{"compound": "cubic TaW", "space_group": "Pm-3m, cubic", "system": "neutral tantalum vacancy, 32-atom host supercell, Ta-rich regime", "method": "PBE", "remark": "doubtful", "formation energy E_f [eV]": 4.82}
{"compound": "tetragonal lanthanum orthovanadate", "method": "WC", "atomic volume [A^3/atom]": 15.1, "measured": "LaVO4 (P21/c): volume 13.91 Å³/atom (diffraction)"}
{"compound": "InGaAsSb", "space_group": "R3m", "system": "(11-20) surface, 8.8 Å film", "method": "PBE", "average distance from each atom to its closest neighbor [Å]": 2.578, "z_max − z_min of the slab's atomic positions [Å]": 7.204, "separation of the closest pair of atoms [Å]": 2.465}
{"compound": "orthorhombic Ge4ZrNbTi2O16", "space_group": "I222, orthorhombic", "method": "MACE-MPA-0 (machine-learned potential)", "K_0 [GPa]": 160}
{"compound": "rhombohedral GeSc2TiO6", "space_group": "R3, rhombohedral", "method": "RPBE", "remark": "doubtful: it includes the strain energy of another functional's geometry", "formation energy from the elements [eV per atom]": -2.62}
{"compound": "Hf4Zr4C3N5", "space_group": "P1", "system": "neutral Hf vacancy (site 4 of 4), 32-atom cell, from the pure elements", "method": "r²SCAN+D3(BJ)", "remark": "doubtful: it includes the strain energy of another functional's geometry", "formation energy E_f [eV]": 5.43}
{"compound": "monoclinic Al8GeP7", "space_group": "Cm, monoclinic", "system": "near configuration", "method": "rVV10", "remark": "doubtful: it includes the strain energy of another functional's geometry", "pair association energy (negative favors association) [eV]": -0.644}
{"compound": "tetragonal Ca4ZnO5(110) surface", "space_group": "I4/m, tetragonal", "system": "15.9 Å thick film", "method": "PET-MAD-S 1.6 (machine-learned potential)", "E_surf [J/m2]": 1.26}
{"compound": "Hf2CoNi3Si4", "space_group": "Cm", "method": "r2SCAN", "remark": "doubtful: it includes the strain energy of another functional's geometry", "formation energy from the elements [eV per atom]": -0.74}
{"compound": "β-niobium subnitride", "space_group": "P-31m, trigonal", "method": "r2SCAN", "density of states N(E) averaged over approximately E_F ± 0.2 eV [states/eV per atom]": 0.364}
{"compound": "monoclinic Ge2BiSb3Te4Se4", "space_group": "Cm, monoclinic", "method": "optB88-vdW", "remark": "doubtful: it includes the strain energy of another functional's geometry", "formation energy from the elements [eV per atom]": -0.08}
{"compound": "rhombohedral CoNiGe4", "space_group": "R-3m, rhombohedral", "method": "PBEsol", "length of lattice vector a [Å]": 3.975, "cell parameter along the c axis [Å]": 19.50}